Computed values

## Ge8SSe7 [Cm], +1.6% biaxial strain in the (001) plane
rev-vdW-DF2 results
volume per atom: 24 Å3/atom

## Ti3AlN [Pm-3m], +1.5% uniaxial strain along [110]
HSE06 results
calculated Eg: 0.0 eV

## Li2TaNbO6 [C2, #5], (100) in-plane biaxial strain of +2%
LDA results
remark: doubtful
electron effective mass: 2.96 m_0

## Fe4Co5Ni [P4/mmm, #123], uniaxially strained by +3% along [100]
PBEsol results
total magnetic moment per atom: 2.0 Bohr magnetons per atom

## HgZnSeTe [R3m, #160]
Stillinger-Weber (force field) results
modulus of rigidity (Hill average): 19.13 GPa
Young's modulus E in the Hill approximation: 51.47 GPa
C11: 77.24 GPa
C12: 41.55 GPa
C13: 42.50 GPa
C33: 94.39 GPa

## WMoN2 [P-3m1, #164]
LDA results
remark: doubtful: the cells may differ in a second way, such as a distortion that only some of them made, so their differences needn't come from the stated change
volume per atom: 10 Å3/atom

## WMoS3Se, sheet, -1.6% uniaxial strain in its plane, at right angles to a shortest lattice vector
PBEsol results
reciprocal of the direction-averaged inverse hole effective mass: 0.524 m_0
strain energy per atom: 3.354 meV atom⁻¹
uniaxial stress (tension positive): -2.248 N/m

## Al4PAs2Sb [Pmm2, #25], biaxially strained by +3% in the (001) plane, cell otherwise fixed
HSE06@PBE results
calculated Eg: 1.5 eV

## tsumoite (bismuth monotelluride)
LDA results
calculated Eg: 0.0 eV

## TiBi2S6 [Fdd2, #43], (001) in-plane biaxial strain of +0.75%
PBE results
strain energy per atom: 0.169 meV atom⁻¹
half-trace of the in-plane stress tensor (compression negative): 0.100 GPa

## AlAg [C2/m, #12], (100) in-plane biaxial strain of +1%
optB88-vdW results
density of states within about 0.2 eV of the Fermi energy: 0.370 states/eV per atom
mean Fermi velocity ⟨vF⟩: 9.644 10⁵ m/s

## VWO5 [I4mm, #107]
PET-MAD-S 1.6 (machine-learned potential) results
volume per atom: 16 Å3/atom

## GaAl6SbAs6 [Cm, #8]
HSE06@PBE results
calculated Eg: 1.7 eV

## SnGe3Br8 [P-6m2]
LDA results
remark: doubtful: it includes the strain energy of another functional's geometry
enthalpy of formation: -0.7 eV/atom

## TiSi2O6 [C2, #5]
PBE results
calculated Eg^dir: 4.365 eV

## 2H-tin disulfide
r2SCAN+D3(BJ) results
ρ: 4.405 g cm⁻³
average nearest-neighbor distance ⟨dNN⟩: 2.569 Å
unit-cell parameter a: 3.658 Å
c-axis lattice parameter: 5.946 Å
minimum Sn–neighbor distance d_min: 2.569 Å
lab value: density = 4.5 g/cm³ (berndtite, synthetic), a = 3.646, c = 5.893 Å (trigonal layered, single crystal, single-crystal XRD)